DFT-PBE predicts that delta-Al3Ni2 (-0.8% uniaxial strain along [0001]) has a lattice constant a of 4.048 Å, a lattice constant c of 4.867 Å, a density of 4.769 g/cm³, a mean distance to the nearest neighbour of 2.431 Å, a shortest distance from Ni to its first shell of neighbours of 2.429 Å and a longest distance from Ni to its first shell of neighbours of 2.737 Å. When unstrained Al3Ni2 (hexagonal, P-3m1) is measured, the density is 4.76 g/cm³. When unstrained Al3Ni2 (δ, hP5, P-3m1) is measured, a = 4.04 Å. r²SCAN+rVV10 predicts that trigonal Ge2VBiS5 (P3m1) (at 3 GPa) has a net moment of 0.2 μB/atom. PET-OMat-S (machine-learned potential) predicts that tetragonal lanthanum scandium aluminum oxide (La2ScAlO6) (P4/mmm) has a lowest optical phonon at the zone centre (negative if imaginary) of -109.2 cm⁻¹. DFT-PBEsol predicts that hexagonal nickel molybdenum phosphide (NiMoP) (P-62m) has a calculated band gap of 0.0 eV. Experiment gives it a band gap of 0 eV (Fe2P type, a metal, no gap). PBEsol0 predicts that cubic zinc(II) selenide (+3.6% biaxial strain in the (001) plane, other dimensions held) has a calculated band gap of 2.3 eV. Measurements on ZnSe (F-43m) find a band gap of 2.7 eV (p-type). PET-OMAD-S (machine-learned potential) gives monoclinic lanthanum scandium aluminum nitride (LaSc2AlN4) (P2/m) a lowest optical phonon at the zone centre (negative if imaginary) of -143.6 cm⁻¹. DFT-PBE predicts that cubic cobalt(III) fluoride (CoF3) (Pm-3m) (remark: doubtful) has a density of states within about 0.4 eV of the Fermi level of 0.877 states/eV per atom, a spin polarisation near the Fermi level of -65.41 % and a largest spin moment on one atom of 2.751 μB. In experiments on CoF3 (rhombohedral VF3 type, R-3c), the ordered moment is 4.4 μB (for Co, neutron diffraction). DFT-PBE gives orthorhombic cobalt nickel germanide (CoNiGe2) (Pmn2_1) a density of states within about 0.2 eV of the Fermi level of 0.358 states/eV per atom. PET-OMat-S (machine-learned potential) predicts that trigonal Mn-Ru-Co-Sn compound MnRuCo2Sn2 (P-3m1) has a lowest optical phonon at the zone centre (negative if imaginary) of 127.0 cm⁻¹. DFT-PBE predicts that rhombohedral IGZO (InGaZnO4) (R3m) (+2% biaxial strain in the (0001) plane, other dimensions held) has a mean distance to the nearest neighbour of 2.036 Å, a shortest distance from In to its first shell of neighbours of 2.247 Å and a longest distance from In to its first shell of neighbours of 2.253 Å. DFT-r2SCAN gives trigonal cesium gold sulfide (Cs4Au6S5) (P31m) (at 2 GPa) a lattice constant a of 10.17 Å, a lattice constant c of 5.018 Å, a density of 6.927 g/cm³, a mean distance to the nearest neighbour of 2.612 Å, a shortest distance from Au to its first shell of neighbours of 2.309 Å and a longest distance from Au to its first shell of neighbours of 2.313 Å. In the lab, Cs4Au6S5 (P31m) at ambient pressure shows a = 10.243, c = 5.29 Å (diffraction). DFT-PBEsol gives orthorhombic hafnium titanium silicide (HfTi3Si4) (Pmmm) (+1% uniaxial strain along [010]) a volume of 15 Å³/atom.